Computed values

With r2SCAN+rVV10, we obtain for La3Si2 in P4/mbm an elongation of the Wulff shape of 1.05, a flatness of the equilibrium crystal shape of 1, a Wulff area fraction of the main facet family of 43 %, an average surface energy γ_avg of the Wulff particle of 1.10 J/m2, an E_form (5 nm NP) of -0.477 eV/atom and a Wulff shape sphericity Ψ of 0.97.
Calculations on Mo8O15 in Pmm2 with r2SCAN+U (remark: the magnetic order is undecided) yield a maximum local magnetic moment of 1.65 μB, a μ_0M of 0.67 T and an absolute value of the spin polarization at E_F of 100 %.
With r2SCAN, initial state alone, we obtain for InAsTe3 in Cmc2_1 (element: In) a mean initial-state In 3d5/2 core-level binding energy of 443.64 eV and a site-to-site spread (max − min) of In 3d5/2 binding energies in the initial-state approximation of 0.00 eV.
Calculations on W15CoRu48 in Fmm2 with r²SCAN (remark: the magnetic order is undecided) yield a maximum local magnetic moment of 1.29 μB, a μ_0M of 0.00 T, an absolute value of the spin polarization at E_F of 0.00 % and an energy gain of the FM state over the most stable alternative spin configuration of -1 meV per magnetic atom.
With r2SCAN+rVV10, we obtain for michenerite (BiPdTe) a formation enthalpy of -0.36 eV/atom.
With HSE06, we obtain for Sr4Zr3O10 in Pbca a formation enthalpy of -3.34 eV/atom.
With r²SCAN, we obtain for the Cl_i defect in Y2(CN2)3 in C2/m (remark: may include the filling of a band) an interstitial chlorine binding energy of -0.95 eV.
With r²SCAN, we obtain for Hf2PdAl3 in P6_3/mmc (remark: the magnetic order is undecided) a net spin moment of 0.21 Bohr magnetons per atom.
Calculations on the PtGeS (010) surface in Pca2_1 with RPBE yield a C adsorption energy (RPBE) of 4.01 eV.
Calculations on the Nb6RuPd (321) surface in Pm-3 with r²SCAN yield a surface energy σ of 2.64 J/m2.
Calculations on beta-Zn3(PO4)2 in P2_1/c with HSE06 yield a calculated min. direct gap of 5.55 eV.
With r2SCANh, we obtain for Sr23CuSn4O32 in P2/m (remark: the magnetic order is undecided) a net spin moment of 0.02 Bohr magnetons per atom.
Calculations on InGaAl2O6 in Cm with DD-r2SCANH with spin-orbit coupling yield an offset of the lowest direct gap above the band gap computed with DD-r²SCANH of 0.10 eV.
Calculations on the RbCuIn6 (100) surface in P4/mmm (slab: large) with RPBE (remark: relaxed again to a volume 11% larger than its try's) yield a H adsorption energy (RPBE) of 0.14 eV.
Calculations on the Ba3AlAs3 (001) surface in Cmce with the study of adsorption in HSE06+D4 (starting from r2SCAN+rVV10's structures) yield an energy of adsorption of CO from the D4-corrected HSE06 hybrid functional of -0.39 eV.
Calculations on Bi3Sb in R3m with r2SCAN+rVV10 yield a calculated band-gap energy of 0.00 eV.
Calculations on the (01-15) surface of Mg2OsCu3 in R-3m with r²SCAN yield an E_vac − E_F of 4.15 eV.
With r²SCAN, we obtain for CaTa3NbO11 in P6_322 a net spin moment of 0.00 Bohr magnetons per atom.
Calculations on the Fe7Co (411) surface in Im-3m with r²SCAN yield a surface energy σ of 2.67 J/m2.
Calculations on CaNi2Si in P63/mmc with r²SCAN yield a B_0 of 89 GPa.
With r2SCAN+rVV10, we obtain for TiSe5 in Cmcm a V/N of 24.4 A^3/atom.
Calculations on Cd2SeS in Pna2_1 with r²SCAN yield a high-frequency dielectric constant ε_∞ (r2SCAN) of 5.88.
With r²SCAN, we obtain for Ni20Zn3B6 in Fm-3m a formation enthalpy of -0.27 eV/atom.
With r2SCAN+rVV10, we obtain for the BaNd2S4 (321) surface in I-42d a surface energy σ of 0.83 J/m2.
With PBEsol, we obtain for Hf3Re in Immm a density of 15.44 g/cm^3, an energy above the convex hull of competing phases of -8 meV atom⁻¹ and a DOS(E_F) of 0.78 per eV per atom.
Calculations on the La2Ni3Ir (01-15) surface in R-3m (nonmagnetic calculation) with r²SCAN yield a surface energy σ of 1.25 J/m2.
With band alignment (HSE06, as a correction to r2SCAN), we obtain for the Ba2SrTeO6 (01-12) surface in R-3 (remark: from the mean of two faces 0.8 eV apart; about 1.3 eV less on a face of like energy) a HSE06 valence band offset (hole barrier) from cubic SiC of -1.00 eV and a minimum band offset relative to cubic SiC at the most stable surface (HSE06) of -1.00 eV.
Calculations on LaNiO3 in R-3c with r²SCAN yield a calculated band-gap energy of 0.00 eV. In experiments on LaNiO3 (R-3c), the band gap is 0 eV (a metal, no gap).
With r²SCAN, we obtain for full-Heusler Rh2HfAl (remark: the magnetic order is undecided) a maximum local magnetic moment of 0.14 μB, a μ_0M of 0.05 T, an absolute value of the spin polarization at E_F of 12 % and an energy gain of the FM state over the most stable alternative spin configuration of 1 meV per magnetic atom.
Calculations on NaSCN in Pnma with HSE06 yield a calculated min. direct gap of 5.37 eV, a density of 1.72 g/cm^3 and an energy above the convex hull of competing phases of 99 meV atom⁻¹. When it is measured, the density is 1.73 g/cm³.
Calculations on Fe3B2 in P4/mbm with r²SCAN yield a formation enthalpy of -0.26 eV/atom.
Calculations on the Co_i defect in Hf5N2 in C2/c with PBEsol yield an interstitial cobalt binding energy of -1.18 eV, a volume occupied by a single inserted Co atom of 12.4 Å^3 and a M_tot(host cell + one Co atom) − M_tot(host cell) of 0.00 μB.